DFT results

As measured, Al2HgS4 (tetragonal, chalcopyrite type, I-4) has a density of 4.11 g/cm³ (X-ray density). Al2HgS4 [I-42m] was studied in r2SCAN+rVV10, where its volumetric mass density equals 4.12 g cm⁻³, its energy relative to the most stable decomposition products equals 22 meV atom⁻¹ and its atomisation energy per atom equals 3.90 eV atom⁻¹.
Within r2SCAN meta-GGA, MnNi3Sn2(10-13) surface [P-3m1] is found to have a WF of 4.49 eV.
Within evGW0, B2CS [I-42d] is found to have a calculated E_g of 2.58 eV.
Within r2SCAN meta-GGA, GeMgS2 [R-3m] is found to have a bulk modulus K of 74 GPa.
Bi10MnTe7 [P-3m1] was studied in r2SCAN+rVV10, where its exfoliation energy equals 27.3 meV/Å^2 and its E_exf (no vdW term) equals 10.5 meV/Å^2.
Sc2CoGa [P4/mmm] was studied in r2SCAN meta-GGA, where its maximum magnetic moment on an individual atom equals 1.49 μ_B, its μ_0M_s equals 0.00 T, its abs(P(E_F)) equals 0.00 % and its magnetic energy difference ΔE = E_other − E_FM (lowest-energy other order) equals -30 meV per magnetic atom.
Within r2SCAN+rVV10, GeHg6S8 [P-42m] is found to have a ΔH_f of -0.24 eV atom⁻¹.
In2Ni4O12RhRu [R3] was studied in r2SCAN meta-GGA, where its energy relative to the most stable decomposition products equals 66 meV atom⁻¹ and its atomisation energy per atom equals 4.70 eV atom⁻¹.
Hg4Ti2Te3S [P-3m1] was studied in r2SCAN meta-GGA, where its cell volume per atom equals 26.6 Å³/atom.
IrNi2Pt2(0001) surface [P63/mmc] was studied in r2SCAN meta-GGA, where its adsorption energy E_ads of F at the r2SCAN level equals 0.87 eV.
Within r2SCAN meta-GGA, CrFeCo2 [Ama2] is found to have an elastic shear modulus of 91 GPa and a modulus of elasticity in tension of 227 GPa.
Within r2SCAN meta-GGA, Ge2Nd2O7 [Fd-3m] (remark: 4f moments left out) is found to have a magnetization M of 0.00 μ_B/atom.
The (130) surface of Sc4GeS2 [Cmcm] was studied in r2SCAN meta-GGA, where its surface formation energy equals 0.91 J/m2.
CsC8 [P6222] was studied in r2SCAN+rVV10, where its volumetric mass density equals 3.03 g cm⁻³, its energy relative to the most stable decomposition products equals -15 meV atom⁻¹, its atomisation energy per atom equals 7.02 eV atom⁻¹ and its electronic DOS g(E_F) equals 0.18 per eV per atom.
Mn3O25P6Si2 [R-3c] was studied in r2SCAN+U, where its cell volume per atom equals 12.7 Å³/atom.
ilmenite-type CdO3Sn (gap: HSE06, wavelength: 589, thickness: 500) was studied in r2SCAN with independent particles and HSE06's gap, where its polarization anisotropy of the absorption onset equals 0.07 eV, its linear absorption coefficient at a wavelength of 589 nm equals 0.00 per μm, its theoretical maximum solar cell efficiency for a film 500 nm thick equals 2.7 %, its IPA optical dielectric constant equals 3.95 and its constringence equals 21.4.
Cr2Si7Ti2Zn(110) surface [C2/c] was studied in r2SCAN meta-GGA, where its WF equals 4.53 eV.
BaHgTe2 [I4/mcm] was studied in r2SCAN+rVV10, where its bulk modulus K equals 38 GPa.
Rb2SnTe3 [P-1] was studied in HSE06 hybrid DFT, where its calculated E_g equals 1.78 eV.
Within r2SCAN meta-GGA, Mn3Rh4PdAgIn3 [P4/nmm] is found to have a volumetric mass density of 9.89 g cm⁻³, an energy relative to the most stable decomposition products of 8 meV atom⁻¹, an atomisation energy per atom of 4.26 eV atom⁻¹ and an electronic DOS g(E_F) of 0.25 per eV per atom.
Within r2SCAN meta-GGA, Ca5Ir3O12 [P-62m] (remark: the magnetic order is undecided) is found to have a maximum magnetic moment on an individual atom of 0.73 μ_B, a μ_0M_s of 0.08 T, an abs(P(E_F)) of 35 % and a magnetic energy difference ΔE = E_other − E_FM (lowest-energy other order) of -9 meV per magnetic atom.
Experiment gives TiNiSb (F-43m) a volume of 16.87 Å³/atom (diffraction). TiNiSb [F-43m] was studied in r2SCAN meta-GGA, where its cell volume per atom equals 17.3 Å³/atom.
AlCuMn2O6 [P-1] was studied in r2SCAN+U, where its cell volume per atom equals 10.8 Å³/atom.
Within r2SCAN meta-GGA, Ti4AlGeSi6 [P-1] is found to have a volumetric mass density of 4.39 g cm⁻³, an energy relative to the most stable decomposition products of 83 meV atom⁻¹, an atomisation energy per atom of 4.99 eV atom⁻¹ and an electronic DOS g(E_F) of 0.44 per eV per atom.
In the lab, CSi (R3m) shows a band gap of 3.0 eV (33R, 4.2 K). Within GW (G0W0@r2SCAN), 33R-CSi (start: r²SCAN) is found to have a calculated E_g of 3.66 eV.
Y8O10(O2)F2 [C2/m] was studied in a learned potential, at 300 K with vibrations, on a structure that the potential relaxed and DFT didn't, where its vibrationally corrected equilibrium volume at room temperature (machine learning interatomic potential) equals 13.20 Å³/atom.
Ca7GeSb16Zn16 [Cm] was studied in HSE06 hybrid DFT, where its cell volume per atom equals 25.5 Å³/atom.
CoIr4Ni2OsPt2 [P4/mmm] was studied in r2SCAN meta-GGA (remark: the magnetic order is undecided), where its magnetization M equals 0.00 μ_B/atom.
Within r2SCAN meta-GGA, CHf2N4 [Immm] is found to have a cell volume per atom of 14.7 Å³/atom.
Within r2SCAN, with faces that a learned potential relaxed and DFT didn't, Dy5Ga3O12 [Ia-3d] is found to have a 5 nm particle formation energy from slabs optimized with a machine learning potential rather than DFT of -3.084 eV atom⁻¹.
Within r2SCAN+U, Ba4Mo3O10 [I4/mmm] is found to have a surface oxygen vacancy formation energy of 4.97 eV.
Within r2SCAN+rVV10, Cs6OTe [R-3m] is found to have a volumetric mass density of 3.52 g cm⁻³, an energy relative to the most stable decomposition products of 40 meV atom⁻¹, an atomisation energy per atom of 2.18 eV atom⁻¹ and an electronic DOS g(E_F) of 0.35 per eV per atom.